Calculated properties

compound & space group & system & theory & remark & result & expt. \\
\hline
ordered Ge0.25Si0.75 & I-42d & uniaxial strain ε = -1.5% along [100] & r²SCAN & - & volume per atom 21 A^3/atom & - \\
Sr4MgZnAl2In4 & P1 & - & LDA & - & enthalpy of formation -0.4 eV atom⁻¹ & - \\
beryllium zinc sulfide (BeZn4S5) & I-4m2 & - & PBEsol & - & compression modulus 82 GPa & - \\
Cs3At2IBr3Cl3 & Cm & - & AM05 & - & m_e* 0.87 m_0 & - \\
intermetallic ZrFe2Ga & Fm-3m & - & PBEsol & - & compression modulus 187 GPa & - \\
V6B3C & Amm2 & - & MS-B86bl & - & volume per atom 10 A^3/atom & - \\
GaAl4Sb5 & I-4 & - & r²SCAN & - & min. optical phonon freq. at Γ (imag. as negative) 79.43 cm-1; mean clamped-ion dielectric constant 10.99; directionally averaged long-wavelength refractive index 3.315 & - \\
ordered Ge0.25Sn0.75 & I-42d & - & r²SCAN & - & theoretical density 5.574 g cm⁻³; average nearest-neighbor distance 2.709 Å; a-axis length 6.355 Å; lattice parameter c 12.65 Å; Sn-site bond length averaged over the 4 nearest neighbours 2.778 Å & - \\
Hg2Mg4S3Se3 & P3m1 & - & PBEsol & - & compression modulus 53 GPa & - \\
TiNbCN & R-3m & - & HISS+SOC & - & density of electronic states g(E) within roughly 0.2 eV on either side of the Fermi level 0.246 states/eV per atom & - \\
mercury tin bismuth phosphide (HgSnBiP) & I212121 & using the HgSnBiAs cell parameters & PBEsol & doubtful: the average over energy may be far from the value at the Fermi level itself, and can even change the other way & density of electronic states g(E) within roughly 0.2 eV on either side of the Fermi level 0.204 states/eV per atom & - \\
intermetallic PtMn & P4/mmm & uniaxially strained by +1.6% along [001], zero transverse strain & r²SCAN & - & average nearest-neighbor distance 2.737 Å; minimum distance from Pt to its nearest neighbors 2.737 Å; distance from Pt to its farthest first-shell neighbor 2.841 Å & - \\
black P & Cmce & - & HSE06+D3(BJ) & - & computed electronic band gap 0.0 eV & band gap 0.33 eV (black phosphorus (orthorhombic), 4.4 K, scanning tunneling spectroscopy) \\
AlGaSi2O6 & P31m & - & MACE-MPA-0+D3(BJ) (machine-learned potential) & - & S-wave velocity of the polycrystalline material 4.533 km s⁻¹; Debye temperature from elastic wave velocities 668.6 K & - \\
Li2MgZnAs2 & P-4m2 & - & GAM & - & min. optical phonon freq. at Γ (imag. as negative) 91.78 cm-1 & - \\
Lu2HfZrN2O4 & C2 & - & r²SCAN+D3(BJ) & without LO-TO splitting & ω_max(Γ) 853 cm-1 & - \\